Simulation summary

[HSE06] Na2CdRh2O6 (C2/m): computed minimum direct energy gap = 0.92 eV
[HSE06] orthorhombic (H3O)NO3 (No. 33): computed minimum direct energy gap = 5.91 eV, bandgap calculated with spin–orbit coupling (SOC) = 5.91 eV
[HSE06] TaIrSi (F-43m): computed minimum direct energy gap = 2.24 eV, bandgap calculated with spin–orbit coupling (SOC) = 1.42 eV, computed minimum vertical band gap in the presence of SOC = 2.26 eV
[HSE06] monoclinic Sr5AgO6 (No. 12): computed minimum direct energy gap = 1.52 eV
[HSE06] triclinic C13H14BrN3O2 (No. 2): computed minimum direct energy gap = 4.36 eV, bandgap calculated with spin–orbit coupling (SOC) = 4.29 eV
[HSE06] MoP4O12 (P-1): computed minimum direct energy gap = 2.18 eV
[r2SCAN+rVV10] monoclinic Rb3CuMg2Br9 (No. 12): computed minimum direct energy gap = 0.17 eV
[HSE06] NaPtPS4 (I4/mcm): computed minimum direct energy gap = 2.88 eV, bandgap calculated with spin–orbit coupling (SOC) = 2.61 eV, computed minimum vertical band gap in the presence of SOC = 2.85 eV
[HSE06] cubic Sr2GaRuO6 (No. 225): computed minimum direct energy gap = 2.41 eV
[HSE06] trigonal Fr2AmF6 (No. 164): computed minimum direct energy gap = 3.47 eV
[HSE06] Bi6RuO12 (P-1): computed minimum direct energy gap = 0.58 eV
[HSE06] monoclinic Ba12GaSi3S20 (No. 6): computed minimum direct energy gap = 0.88 eV
[HSE06] KAg5Cl6 (C2/m): computed minimum direct energy gap = 2.97 eV, bandgap calculated with spin–orbit coupling (SOC) = 2.92 eV
[HSE06] alpha-LiAlO2 (R-3m): computed minimum direct energy gap = 8.53 eV, bandgap calculated with spin–orbit coupling (SOC) = 8.42 eV
[HSE06] triclinic LaAlO3 (No. 2): computed minimum direct energy gap = 6.04 eV, bandgap calculated with spin–orbit coupling (SOC) = 6.00 eV [lab value: LaAlO3 (R-3c): band gap 5.6 eV (single crystal, optical measurement); LaAlO3 (perovskite): band gap 5.6 eV (d-state bandgap)]
[HSE06] monoclinic AgMg(SeO3)2 (No. 12): computed minimum direct energy gap = 2.18 eV